Calculated properties

crystal, symmetry, case, observed, functional, remark, result
Mg14SiSb, Amm2, -, -, DFT-PBE, -, volume per atom 22.3 Å3/atom
ordered SnSe0.5Te0.5, R-3m, -, -, DFT-PBEsol, -, mass per unit volume 6.448 g/cc; average distance from each atom to its closest neighbor 3.024 Å; unit-cell parameter a 4.331 Å; length of lattice vector c 21.12 Å; average nearest-neighbor distance at the 6-coordinate Sn site 3.059 Å
ScTaFe2, Fm-3m, -, -, SevenNet-l3i5 (machine-learned potential), -, Voigt–Reuss–Hill shear modulus 49.23 GPa; polycrystalline Young's modulus (Hill) 135.0 GPa; stiffness matrix element C11 253.9 GPa; stiffness matrix element C12 134.6 GPa; stiffness matrix element C44 43.28 GPa; Poisson's ratio (Voigt–Reuss–Hill average) 0.371
MoGeSi, Cmcm, +1% biaxial strain in the (010) plane, -, r²SCAN+rVV10, doubtful, electronic density of states near the Fermi level (within about 0.2 eV) 0.091 states/eV per atom
Ni2PAsSe6, Cm, -3.6% biaxial strain in the (001) plane, -, DFT (LDA), -, calculated E_gap 0.00 eV
Ag2In2SeTe3, Pm, Pm order with 58% unlike pairs, -, PET-MAD-S 1.6 (machine-learned potential), -, ΔHf -0.38 eV/atom
ordered Sn0.25Ge0.75Br2, P-6m2, -, -, rev-vdW-DF2, -, hole conductivity effective mass (directional harmonic mean) 1.709 m_e
MgCoO2, R-3m, at 8 GPa, -, DFT-PBEsol, -, total DOS at the Fermi energy 0.622 states/eV per atom; ⟨vF⟩ 1.550 10⁵ m/s; spin polarization near the Fermi level -100 %; max. atomic spin moment ms 2.491 μ_B
PbAs2S4, Pnma, at 8 GPa, -, DFT-PBE, -, longest S bond length in the first coordination shell 2.487 Å; volume strain εV -16.56 %
LuInN2, P3m1, on the lattice of ScInN2, -, GW (G0W0 from PBE), doubtful, calculated minimum vertical band gap 1.488 eV
Mg2Cd2S3Se, Cmmm, +2% biaxial strain in the (010) plane, -, DFT-PBE, -, "E_strain 5.771 meV/atom; average in-plane normal stress (+ tensile, − compressive) 2.313 GPa"
NiW, P4/mmm, on the lattice of NiFe, -, DFT-PBEsol, -, incompressibility 598 GPa
ordered Sn0.875Ge0.125, Cm, -, -, MACE-MPA-0 (machine-learned potential), -, lowest q = 0 optical phonon frequency ν_opt (minus sign if imaginary) 34.38 cm^-1
BN, F-43m, +2% biaxial strain in the (001) plane, -, DFT-r2SCAN, -, "E_strain 12.63 meV/atom; average in-plane normal stress (+ tensile, − compressive) 17.13 GPa"
SnGeBi4Te8, -, sheet, -, HSE06@PBE, doubtful, electron affinity 4.79 eV
YScAlN3, I4mm, -, -, PBEsol0, -, calculated minimum vertical band gap 2.313 eV
4H-Ge, P6_3/mmc, +2% biaxial strain in the (0001) plane, -, GFN1-xTB (tight binding), -, lowest q = 0 optical phonon frequency ν_opt (minus sign if imaginary) 41.96 cm^-1
VW2, Fmmm, -1.6% biaxial strain in the (001) plane, -, DFT-r2SCAN, -, electronic density of states near the Fermi level (within about 0.2 eV) 0.527 states/eV per atom; ⟨vF⟩ 6.488 10⁵ m/s
GdPt9Cd2, P4/mbm, -, -, PBE+U, -, max. atomic spin moment ms 6.890 μ_B
tetragonal PbTiO3, P4mm, -, -, DFT-PBEsol, -, hole conductivity effective mass (directional harmonic mean) 0.468 m_e
half-Heusler HfNiSi, -, -, -, PET-OMat-S (machine-learned potential), -, polycrystalline P-wave velocity 5.576 km/s; polycrystalline transverse sound velocity 3.205 km/s; Debye temperature from elastic constants 420.6 K
wurtzite CuH, -, +2% biaxial strain in the (10-10) plane, -, DFT-PBE, -, "E_strain 3.136 meV/atom; average in-plane normal stress (+ tensile, − compressive) 3.011 GPa"
hexagonal Ni2In, P6_3/mmc, at 4.5 GPa, "Ni2In (β, Ni2In type, P63/mmc) at ambient pressure: a = 4.179, c = 5.131 Å", DFT-r2SCAN, -, unit-cell parameter a 4.233 Å; length of lattice vector c 5.137 Å; mass per unit volume 9.677 g/cc; average distance from each atom to its closest neighbor 2.485 Å; shortest Ni nearest-neighbour distance 2.444 Å; longest Ni bond length in the first coordination shell 2.761 Å
α-Sn, -, -, volume = 34.19 Å³/atom (diffraction), DFT-PBEsol, -, volume per atom 34.7 Å3/atom